DFT (r2SCAN) run on AgAsTeO6 (space group #163) finished: volume = 12.9 Å³ per atom
derived from the RPA on the volume (on r²SCAN's orbitals) run on SiPO5H (space group #14) finished: density by the RPA = 3.299 g/cm³
G0W0 with spin-orbit coupling run on SbSiTe3 (space group R-3) finished: computed band gap = 0.79 eV; vs experiment: band gap 0.6 eV (powder, optical absorption edge)
r²SCAN+rVV10 run on Al2Sr3As4 (space group #15) finished: density = 4.27 g/cm³, energy above competing phases = -42 meV/atom, cohesive energy = 4.01 eV/atom; vs experiment: density 4.259 g/cm³ (monoclinic, 200 K, from X-ray cell)
DFT (r2SCAN) run on hexagonal AlPdHo(20-21) surface finished: surface energy = 1.40 J/m²
DFT (r2SCAN) run on Cu3Zr3O (space group #227) finished: formation energy = -0.92 eV per atom
DFT (r2SCAN) run on Cs2ZrF6 (space group P-3m1) finished: magnetic moment = 0.00 μB per atom
DFT (r2SCAN) run on RuNb4Ta4 (space group #139) finished: volume = 17.4 Å³ per atom
DFT (r2SCAN) run on YK3Sb2O6 (space group #164) finished: volume = 18.7 Å³ per atom
DFT (r2SCAN) run on Co2FeGa (space group Fm-3m) finished: density = 8.86 g/cm³, energy above competing phases = -14 meV/atom, cohesive energy = 4.49 eV/atom, states at Fermi level = 0.34 per eV per atom
DFT (r2SCAN) run on PdNi2Th2 (space group #127) finished: formation energy = -0.57 eV per atom
DFT (r2SCAN) run on Ti3SiO (space group #63) finished: magnetic moment = 0.00 μB per atom
DFT (r2SCAN) run on zincblende MgS(110) surface finished: surface energy = 0.67 J/m²
the RPA on formation and cohesion (on r²SCAN's orbitals) run on NdFeSi3 (space group I4mm) finished: formation energy by the RPA = -0.49 eV per atom
DFT (r2SCAN) run on Ir2Ni3 (space group #166) finished: formation energy = 0.04 eV per atom
DFT (r2SCAN) run on La2Co3 (space group Cmce) finished: largest atomic moment = 1.64 μB, magnetisation = 0.00 T, size of the spin polarisation at Fermi level = 0.00 %, lead of parallel spins over the best other order = -33 meV per magnetic atom; vs experiment: ordered moment 0.35 μB (powder, for Co, neutron diffraction)
r²SCAN+rVV10 run on InAgTeSe(101) surface (space group #24) finished: surface energy = 0.43 J/m²
r²SCAN+rVV10 run on MnC6O2N6H8 (space group C2/m) finished: density = 1.66 g/cm³, energy above competing phases = 295 meV/atom, cohesive energy = 4.66 eV/atom
DFT (r2SCAN) run on monoclinic LiYO2 (space group P21/c), (10-1) surface finished: ionization energy = 5.25 eV
hybrid DFT (HSE06) run on Ca5Y3Mn3Ti5O24 (space group P1) finished: computed band gap = 1.59 eV
r²SCAN+U run on ilmenite-type MnMgO3 finished: bulk modulus = 182 GPa
DFT (r2SCAN) run on MnAg6F12 (space group #148) finished: formation energy = -1.66 eV per atom
DFT (r2SCAN) run on KLiF2 (space group C2/c) finished: formation energy = -3.02 eV per atom
DFT (r2SCAN) run on Sn2ScLi (space group #63) finished: formation energy = -0.25 eV per atom
DFT (r2SCAN) run on Pd2Th3Si4 (space group #12) finished: shear modulus = 67 GPa, Young's modulus = 170 GPa
DFT (r2SCAN) run on Fe2VGa (space group Fm-3m) finished: volume = 12.2 Å³ per atom
r²SCAN+U run on CoMgO2 (space group #123) finished: bulk modulus = 180 GPa
DFT (r2SCAN) run on NiTi2(311) surface (space group #227) finished: surface energy = 2.21 J/m²
rev-vdW-DF2 run on Mg3O5H4 (space group #164) finished: magnetic moment = 0.00 μB per atom
DFT (r2SCAN) run on Ba3SbBO3 (space group #194) finished: shear modulus = 28 GPa, Young's modulus = 71 GPa
r²SCAN+D4 run on BiLiGe3Te5 (space group #160) finished: density = 6.25 g/cm³, energy above competing phases = 45 meV/atom
DFT (r2SCAN) run on MnBaC (space group #129) finished: magnetisation μ0M in r2SCAN = 0.00 T